At the GGA-PBE level, lead on the aluminum site (site 2 of 2) in ordered Ga0.5Al0.5N in P3m1, No. 156 (substitution level 1/8) (remark: doubtful: it includes the strain energy of another functional's geometry) shows a ΔE_sub of 6.05 eV. According to GGA-PBEsol, the ordered Mg0.75Zn0.25O(110) surface in P4/mmm, No. 123 (t_film = 6.3 Å) has a surface energy of 0.94 J/m². According to GGA-PBEsol, the PdSi2Ti(010) surface in Pmc21, No. 26 (t_film = 4.8 Å) has an E_vac − E_VBM of 4.75 eV. At the MACE-MPA-0 (machine-learned potential) level, Mg2N6Si3Zn in Cm, No. 8 shows an average volume per atom of 11.0 A^3/atom. At the PBE+D3(BJ) level, an isolated sheet of HfSe6TaV in R3, No. 146 (layer count 1) shows a formation energy from the elements of -0.80 eV per atom. According to GGA-PBEsol, the (10-10) surface of wurtzite GaN in P63mc (5.5 Å film) has an electron affinity χ of 3.87 eV. Experimentally, the (10-10) surface of GaN (P63mc) has an electron affinity of 4.06 eV ((10-10) face, scanning tunnelling spectroscopy in vacuum). According to GGA-PBEsol, C1b AuMnSb (remark: not the ground state) has an a of 6.339 angstrom. Experiment gives it a = 6.374 Å (diffraction). According to GGA-PBE, a neutral titanium antisite on the vanadium site in Si3Ti3V2 in P63/mcm, No. 193 (32-atom supercell, referenced to the pure elements) (remark: doubtful: it includes the strain energy of another functional's geometry) has a formation energy of -0.01 eV. At the vdW-DF-C09 level, a sheet of MoWS4 in C2/m (2 layers) shows an E_vac − E_VBM of 5.38 eV. At the SevenNet-0 (machine-learned potential) level, the Hg3S2Se(100) surface in I-4m2, No. 119 (t_film = 8.4 Å) shows a surface energy of 0.09 J/m². According to WC, the antifluorite lithium sulfide(110) surface in Fm-3m, No. 225 (t_film = 10.1 Å) has an E_vac − E_VBM of 5.49 eV. According to PBE+D3(BJ), ordered Cd0.5Zn0.5Br2 in C2/m, No. 12 has a formation energy from the elements of -1.03 eV per atom.